Calculated properties

With r2SCAN+U, we obtain for Cr$_5$O$_{12}$ in Pbcn, No. 60 an elongation of the equilibrium shape of 1.27, a flatness of the equilibrium shape of 1.04, a share of the equilibrium shape on its main form of face of 23 %, a mean surface energy of the equilibrium shape of 0.76 J/m², a formation energy of a 5 nm particle of -1.753 eV per atom and a sphericity of the equilibrium shape of 0.93.

With r2SCAN, we obtain for BiPd$_2$Lu$_5$ (112) in I4/mcm, No. 140 a work function of 3.09 eV.

Calculations on Ba$_3$O$_2$ in I4$_1$md, No. 109 with r2SCAN yield a shear modulus of 7 GPa and a Young's modulus of 19 GPa.

Calculations on NiCoSi in Pnma, No. 62 with r2SCAN yield an energy of the cheapest swap of two unlike atoms of -0.05 eV.

Calculations on FeMn$_2$Ge$_5$ in P-4n2, No. 118 with r2SCAN yield a density of 7.59 g/cm³, an energy above competing phases of 165 meV/atom, a cohesive energy of 3.75 eV/atom and a states at Fermi level of 0.03 per eV per atom.

With r2SCAN, we obtain for Zr$_5$ThN$_5$ in C2/m, No. 12 a bulk modulus of 205 GPa.

Calculations on a neutral O vacancy in CaRuO4 in P-1 (O-rich) with r2SCAN yield a formation energy of 2.26 eV.

With HSEsol, we obtain for ZnSr$_2$P$_2$ in Cmc2$_1$, No. 36 (nonmagnetic calculation) a calculated band gap of 1.47 eV.

With r2SCAN, we obtain for the (110) surface of ZrZn3 in Pm-3m a surface energy of 1.64 J/m².

With r2SCAN, we obtain for the (010) surface of Nd2Ir in Pnma a work function of 2.73 eV.

With r2SCAN, we obtain for Nb$_2$Sb$_4$O$_{11}$ in P-1, No. 2 a density of 5.56 g/cm³, an energy above competing phases of 42 meV/atom and a cohesive energy of 5.19 eV/atom.

With r2SCANh, we obtain for Nb$_3$SiN in Cmcm, No. 63 a net magnetic moment of 0.00 μB per atom.

Calculations on Ta$_3$ZrN$_6$ in Pmc2$_1$, No. 26 with r2SCAN yield a formation energy of -1.35 eV per atom.

Calculations on Zn$_4$Ir$_2$Li in I4/mmm, No. 139 with r2SCAN yield a net magnetic moment of 0.00 μB per atom.

With r2SCAN, we obtain for La2MgNi9 in R3m a density of 8.04 g/cm³, an energy above competing phases of 4 meV/atom, a cohesive energy of 4.52 eV/atom and a states at Fermi level of 0.72 per eV per atom.

Calculations on Zr$_3$Tm$_4$O$_{12}$ in P-1, No. 2 with r2SCAN yield a bulk modulus of 179 GPa.

With r2SCAN, we obtain for interstitial H in Hf2Ti3N4 in P-3m1 a binding energy of one added H atom of 0.90 eV, a volume that one added H atom takes up of 1.4 Å³ and a change of the cell's net moment with one H atom added of 0.00 μB.

Calculations on wurtzite mercury selenide in P6$_3$mc, No. 186 with HSE06+D3 yield a formation energy of -0.27 eV per atom. Measurements on HgSe (F-43m) find a formation enthalpy of -10.35 kcal/mol (298 K).

With the study of a defect (r2SCAN, against HSE06's band edges), we obtain for a Sb substitutional on Se (SbSe) in ordered Sn$_{0.2}$Ge$_{0.8}$Te$_{0.8}$Se$_{0.2}$ in R3m, No. 160 a defect's formation energy in mid-gap, under the growth that favours it of 0.51 eV.

Calculations on Co$_4$LaCaGe$_4$ (001) in P4/mmm, No. 123 with r2SCAN yield a work function of 2.09 eV.

With r2SCAN+rVV10, we obtain for the (111) surface of zinc-blende BP in F-43m (remark: may be polar) a surface energy of 2.94 J/m².

Calculations on Zn$_{12}$Er (101) in I4/mmm, No. 139 with r2SCAN (remark: on the first side of (101), next to Er and Zn) yield a barrier to splitting adsorbed H2 in r2SCAN of 0.64 eV, a barrier to splitting gaseous H2 in r2SCAN of 0.376 eV, an energy of H2's fragments side by side in r2SCAN of -0.22 eV and a transition-state energy for splitting H2 in r2SCAN of 0.38 eV.

With r2SCANh, we obtain for Rb2MoS4 in Pnma a volume of 30.8 Å³ per atom. Experiment gives it a volume of 30.18 Å³/atom (293 K, diffraction).

With r2SCAN, we obtain for Rh$_5$Si$_3$ in Pbam, No. 55 a density of 9.40 g/cm³, an energy above competing phases of 42 meV/atom, a cohesive energy of 5.91 eV/atom and a states at Fermi level of 0.51 per eV per atom. When it is measured, the density is 9.562 g/cm³ (X-ray).

With r2SCAN+rVV10, we obtain for IrGdGe in Pnma, No. 62 a volume of 18.8 Å³ per atom.

With r2SCAN, we obtain for a neutral N vacancy defect (VN) in Be$_2$PN$_3$ in Cmc2$_1$, No. 36 a change of the net moment by a vacancy of 1 μB.

Calculations on Ni$_8$Ti$_8$H in P4/mmm, No. 123 (nonmagnetic calculation) with r2SCAN yield a calculated band gap of 0.00 eV.

Calculations on a neutral Pr vacancy in PrRuSnH2 in P63/mmc (Pr-rich) with r2SCAN yield a formation energy of 4.00 eV.

With r2SCAN+U ΔSCF, scaled to measurement, we obtain for Ta$_2$Sr$_3$O$_8$ in C2/c, No. 15 an estimated energy of Ce³⁺'s lowest 4f-5d absorption of 3.12 eV.

With r2SCAN, we obtain for Fe$_5$Ge in C2/m, No. 12 a largest atomic moment of 2.73 μB, a magnetisation of 2.07 T, a size of the spin polarisation at Fermi level of 23 % and a lead of parallel spins over the best other order of 130 meV per magnetic atom.

Calculations on Sn$_5$TiO$_{12}$ in Cmmm, No. 65 with r2SCAN yield a shear modulus of 101 GPa and a Young's modulus of 262 GPa.

Calculations on SnNiY (101) in Pnma, No. 62 with r2SCAN yield an adsorption energy of whole H2S in r2SCAN of -0.91 eV.